LDA gives Ca2MnO3 in Immm (+1.2% uniaxial strain along [010]) (remark: doubtful) a harmonic mean of the directional hole effective masses of 6.262 m_0.
HSE06 predicts that PtTiMoS6 in P3m1 (on the lattice of PtSnMoS6) has a calculated energy band gap of 0.0 eV.
MACE-MPA-0 (machine-learned potential) gives BeAg2SiTe4 in I-42m a Voigt–Reuss–Hill shear modulus of 14.05 GPa, a VRH Young's modulus of 37.97 GPa, an elastic stiffness c11 of 52.56 GPa, an elastic stiffness c12 of 36.47 GPa, an elastic stiffness c13 of 35.49 GPa and an elastic stiffness c33 of 62.96 GPa.
HSE06 gives PuRu3C in Pm-3m a DOS within ~0.2 eV of E_F of 0.261 states/eV per atom, an electron spin polarization in an energy window around E_F of -1.07 % and a maximum site-projected spin moment of 4.185 μB.
HSE06 predicts that GaCoF6 in R-3 (+1.5% uniaxial strain along [0001]) has a maximum site-projected spin moment of 3.343 μB.
PBEsol predicts that B-tantalum pentoxide in C2/c (-1.5% uniaxial strain along [100]) has a calculated lowest direct bandgap of 3.393 eV. Experimentally, unstrained Ta2O5 (Amm2) has a band gap of 4.0 eV (powder, diffuse reflectance).
ωB97X gives BaCaMnO4 in Fmm2 a maximum site-projected spin moment of 2.877 μB.
HSE06 predicts that Hf3Pd4Si4 in Immm has an enthalpy of formation of -1.0 eV per atom.
HSE06 gives CuSe in I4/m a DOS within ~0.2 eV of E_F of 0.282 states/eV per atom.
GW (G0W0@HSE06) gives Pb3ZrTi2O9 in Cmmm (at 6 GPa) a calculated energy band gap of 3.4 eV.
HSE06 gives AgCd2InSe4 in Cm an effective mass of electrons of 0.10 m_0.
SevenNet-0 (machine-learned potential) gives WRu2Ni3Al4 in P4mm an enthalpy of formation of -0.6 eV per atom.